Computed values

With DFT (PBE), we obtain for the (100) surface of Co2Cu (I4/mmm) (5.1 Å film) a work function Φ of 4.37 eV.
Calculations on the (110) facet of tetragonal NiPtSi2 (P4mm) (4.6 Å thick layer) with DFT (PBEsol) yield a work function Φ of 5.00 eV.
Calculations on the (001) facet of fcc platinum (5.9 Å thick layer) with DFT (PBEsol) yield a work function Φ of 5.78 eV. Experiment gives Pt (fcc, Fm-3m) a work function of 5.65 eV (298 K).
With DFT-LDA, we obtain for the (110) facet of tetragonal Al2AgCo (P4/mmm) (6.0 Å thick layer) a work function Φ of 4.97 eV.
Calculations on the (010) facet of orthorhombic AlRu3 (Immm) (8.6 Å thick layer) with DFT (PBEsol) yield a work function Φ of 4.86 eV.
With PBEsol+D3, we obtain for a free-standing 2D crystal of monoclinic GaCuI4 (C2/m) (3-layer) a work function Φ of 5.03 eV.
With DFT-LDA, we obtain for a (010) film of Ni2GeSi (about 12 Å thick (on the ordered crystal's own axes)) a work function Φ of 4.68 eV.
With PBE+D3, we obtain for the (10-10) surface of MgAu2Al (P63/mmc) (11.5 Å film) a work function Φ of 4.16 eV.
Calculations on the (0001) surface of hexagonal WSi2 (P6222) (13.3 Å film) with DFT (r2SCAN) yield a work function Φ of 4.23 eV. Experiment gives WSi2 (I4/mmm) a work function of 4.62 eV.
With r2SCAN+D4, we obtain for the (001) surface of rock-salt InN (Fm-3m) (4.7 Å film) (remark: doubtful) a work function Φ of 4.31 eV.
Calculations on a free-standing 2D crystal of monoclinic Mo3WSe2Te6 (Pm) (2-layer) with DFT (PBEsol) (remark: doubtful) yield a work function Φ of 4.83 eV.
Calculations on the neutral point defect V(Cr) in a sheet of GeCr2SiSe6 (30-atom simulation cell) with DFT (PBE) yield a work function Φ of 5.66 eV.
Calculations on a free-standing 2D crystal of Ta2PdSe5 with hybrid DFT (HSE06) (remark: doubtful: the step to a band edge, which was taken from another method's bands, may not hold here) yield a work function Φ of 5.18 eV.
With DFT-LDA, we obtain for the (110) surface of Fe2CoNi (P4/mmm) (6.0 Å film) a work function Φ of 5.26 eV.
Calculations on a (110) surface slab of NiBe (roughly 11 Å in thickness, outermost Be sites occupied by Ti) with optB88-vdW yield a work function Φ of 3.80 eV.
Calculations on the (010) facet of monoclinic NiPtGeSi (P2_1/m) (7.1 Å thick layer) with r2SCAN+rVV10 yield a work function Φ of 4.88 eV.
With DFT (PBEsol), we obtain for the (110) facet of cubic aluminum nitride (Fm-3m) (4.3 Å thick layer) a work function Φ of 4.41 eV. Experiment gives AlN (P63mc) a work function of 4.7 eV.
Calculations on the (001) facet of face-centered cubic copper (21.7 Å thick layer) with rVV10 yield a work function Φ of 4.75 eV. Experiment gives the (001) surface of Cu (Fm-3m) a work function of 4.59 eV (fcc, single crystal, (001) face).
With DFT (PBEsol), we obtain for the (111) surface of Ba (Fm-3m) (14.3 Å film) a work function Φ of 2.44 eV. In the lab, Ba (Im-3m) shows a work function of 2.5 eV (approximate value, photoelectric).
Calculations on the (110) surface of Co2Al5 (C2/m) (10.4 Å film) with DFT (PBE) yield a work function Φ of 4.36 eV.
With DFT (PBE), we obtain for the (110) surface of Hf2TiCN2 (I4/mmm) (8.9 Å film) a work function Φ of 2.66 eV.
With DFT (PBEsol), we obtain for the (0001) facet of trigonal Ru9Nb2Ta (P-3m1) (13.3 Å thick layer) a work function Φ of 4.77 eV.
With DFT (PBEsol), we obtain for the point defect Pb(In) in a sheet of indium monotelluride (doped with 12.5% lead) (remark: doubtful: the k-mesh, or the interpolation on it, may be too coarse) a work function Φ of 4.27 eV.
With DFT (PBEsol), we obtain for the (11-20) facet of trigonal InAlGaN3 (P3m1) (4.6 Å thick layer) a work function Φ of 4.71 eV.
Calculations on the (311) facet of face-centered cubic metallic rhodium (4.6 Å thick layer) with DFT (PBE) yield a work function Φ of 5.09 eV. Experimentally, Rh (fcc, Fm-3m) has a work function of 4.8 eV (photoelectric).
With DFT (PBE), we obtain for the (11-20) surface of TaCu (P-6m2) (9.8 Å film) a work function Φ of 3.75 eV.
With RPBE, we obtain for the (11-20) facet of hexagonal CuCo (P-6m2) (7.4 Å thick layer) a work function Φ of 4.23 eV.
With DFT (r2SCAN), we obtain for the (110) facet of monoclinic tungsten diarsenide (C2/m) (12.4 Å thick layer) a work function Φ of 4.89 eV.
Calculations on the (010) facet of monoclinic Al2Ga2Sr (C2/m) (8.8 Å thick layer) with DFT (PBE) yield a work function Φ of 3.93 eV.
With DFT (PBE), we obtain for the (110) facet of bcc niobium metal (18.5 Å thick layer) a work function Φ of 4.51 eV. Measurements on the (110) surface of Nb (Im-3m) find a work function of 4.63 eV ((110) face).
Calculations on the (10-10) facet of rhombohedral TaZrC2 (R-3m) (4.6 Å thick layer) with DFT (PBEsol) yield a work function Φ of 4.22 eV.
With vdW-DF2, we obtain for the (10-10) facet of hexagonal hafnium mononitride (P6_3/mmc) (8.2 Å thick layer) a work function Φ of 3.43 eV. In the lab, HfN (Fm-3m) shows a work function of 3.7 eV.